DFT results

Q: What does LDA (VWN) give for SrTiO3 (R3m)?
A: The theoretical electronic band gap is 1.87 eV.
When SrTiO3 (cubic perovskite, Pm-3m) is measured, the band gap is 3.1 eV.

Q: What does SCAN give for SnSi3CGe3 (Pm)?
A: The theoretical electronic band gap is 0.00 eV.

Q: What does DFT-r2SCAN give for Ba2InSbTe5 (Cmc21)?
A: The theoretical electronic band gap is 0.84 eV.

Q: What does DFT (LDA) give for cubic perovskite SrWO3 (at the lattice parameters of BaWO3)?
A: The theoretical electronic band gap is 0.00 eV.

Q: What does DFT-PBE give for Zn7S4Se3 (R3m) (R3m-type order, 29% pairs of dissimilar atoms)?
A: The theoretical electronic band gap is 1.30 eV.

Task: estimate the GW (G0W0@PBE) result for ordered MoS1.5Se0.5 (P3m1) (uniaxially strained by +2.4% along [1-100]).
Answer: theoretical electronic band gap 1.06 eV
Measurements on MoS1.5Se0.5 (alloy, P63/mmc) find an optical gap of 1.79 eV (1 layer, photoluminescence).

Q: What does DFT-r2SCAN give for LaNbO4 (P-4m2)?
A: The theoretical electronic band gap is 1.71 eV.
When LaNbO4 (monoclinic fergusonite, C2/c) is measured, the band gap is 4.35 eV (powder, UV-vis diffuse reflectance).

Q: What does DFT-r2SCAN give for Cs2HfBr3I3 (R3m)?
A: The theoretical electronic band gap is 2.78 eV.

Q: What does r²SCAN0 give for cubic PbTiO3 (Pm-3m) (started as Pm-3m)?
A: The theoretical electronic band gap is 3.76 eV.

Q: What does DFT-PBE give for InGa2N3 (I-4m2) (-2% uniaxial strain along [001])?
A: The theoretical electronic band gap is 0.58 eV.

Task: estimate the DFT-HSE06 result for ScInSi2O7 (C2) (at 3 GPa).
Answer: theoretical electronic band gap 5.59 eV

Task: estimate the DFT-PBE result for GaAl5P6 (Pmm2).
Answer: theoretical electronic band gap 1.57 eV

Task: estimate the optB88-vdW result for TaMnPb2Si2 (C2/m).
Answer: theoretical electronic band gap 0.00 eV

Q: What does DFT-HSE06 give for ordered AlSb0.5As0.5 (Ima2)?
A: The theoretical electronic band gap is 1.22 eV.

Task: estimate the HSEsol result for In3GaO6 (R3).
Answer: theoretical electronic band gap 2.88 eV

Q: What does HSE06@PBE give for Cs2SnBr3I3 (R3m)?
A: The theoretical electronic band gap is 1.43 eV.
In the lab, Cs2SnBr3I3 (cubic, Fm-3m) shows a band gap of 1.43 eV.